First-principles data

| Crystal | Space group | System | Functional | Remark | Electron affinity [eV] | experiment |
|---|---|---|---|---|---|---|
| SiGe2N4 | P21/m | (010) surface, 7.6 Å film | PBE0@PBE | - | 4.22 | - |
| tetragonal silver iodide | - | 2D slab, 1L | HSE06 | - | 3.23 | - |
| WTeS | C2/m | sheet, 2 layers | PBE | - | 3.61 | - |
| Ge3Si | P63mc | (10-10) surface, 13.9 Å film, hydrogen-capped | PW91 | - | 3.80 | - |
| BiSbTe3 | R3m | 2D slab, 2 layers thick | LDA | - | 4.67 | - |
| B1 barium selenide (110) | - | film thickness 4.7 Å | PBE | - | 1.81 | BaSe (cubic, Fm-3m): electron affinity 0.95 eV (298 K) |
| periclase (magnesium oxide) | - | (110) surface plane, film thickness 7.5 Å | PBE | - | 2.75 | MgO (Fm-3m): electron affinity 1 eV |
| Ga2TeSe | P3m1 | 2D slab, 2 layers thick | HSE06@PBE | doubtful | 3.59 | - |
| SrBi2O6 (11-20) | P-31m | film thickness 5.6 Å | LDA | - | 6.36 | - |
| beta-silicon nitride (0001) | P63/m | film thickness 5.8 Å | HSE06 | - | 3.35 | Si3N4 (amorphous): electron affinity 2.1 eV |
| TiSn3S7Se | Cm | sheet, 2 layers | r2SCAN+rVV10 | doubtful | 6.03 | - |
| GeTiO3 | R-3 | 2D slab, 1L | r2SCAN | - | 4.09 | - |
| GaAlNAs (11-20) | P3m1 | film thickness 7.1 Å | PBEsol | - | 4.49 | - |
| cesium hexabromoplatinate | - | (110) slab, with a thickness of about 8 Å | PBEsol | - | 4.73 | - |
| BiSbSeTe2 | - | sheet | LDA | - | 4.83 | - |
| InTe | - | sheet | r2SCAN+D3(BJ) | - | 3.88 | - |
| In3Ga2P2As3 | R3m | (11-20) surface, 8.2 Å film | LDA | - | 3.99 | - |
| zinc blende gallium nitride (110) | - | film thickness 20.7 Å | PBE | - | 3.98 | GaN (wurtzite, P63mc): electron affinity 4.2 eV |
| orthorhombic GeS | Pnma | sheet, 2 layers | LDA | - | 3.89 | GeS (Pnma): electron affinity 4.11 eV (photoemission ionisation energy minus band gap) |
| WSSe | P-3m1 | 2D slab, 2 layers thick | HSE06@PBE | - | 3.11 | - |
| In3P2Sb (100) | I-4m2 | film thickness 4.3 Å | PBEsol | - | 3.72 | - |
| Sn2SbBr (11-20) | P-6m2 | film thickness 4.3 Å | PBEsol | - | 4.22 | - |
| beta-TaNO (001) | P21/c | film thickness 7.7 Å | AM05 | - | 4.85 | - |
| lithium gallate (110) | P4/mmm | film thickness 8.5 Å | HSE06@PBE | - | 4.84 | - |
| ZnSnI6 | - | 2D slab | PBEsol | - | 5.22 | - |
| 4H-germanium (0001) | P63/mmc | 6.7 Å film with H-terminated surfaces | HSEsol | - | 3.86 | - |
| Cs4CdAsP (11-20) | R3m | film thickness 15.5 Å | r2SCAN | - | 1.68 | - |
| HfSSe | P3m1 | 2D slab, 2 layers thick | PBE0@PBE | - | 4.39 | - |
| MgZnO2 | R-3m | (11-20) surface, 9.1 Å film | PBE+D3(BJ) | - | 3.79 | - |
| skippenite (Bi2Se2Te) | R-3m | sheet, 3 layers | r2SCAN+D3(BJ) | - | 4.74 | - |
| InGaAlAs3 | - | (11-20) slab, about 8 Å thick, orientation given in the ordered crystal's axes, with antimony in place of the outermost arsenic | LDA | - | 4.24 | - |
| arsenic triiodide | P-31m | 2D slab, 2 layers thick | PBE+D3(BJ) | - | 4.01 | - |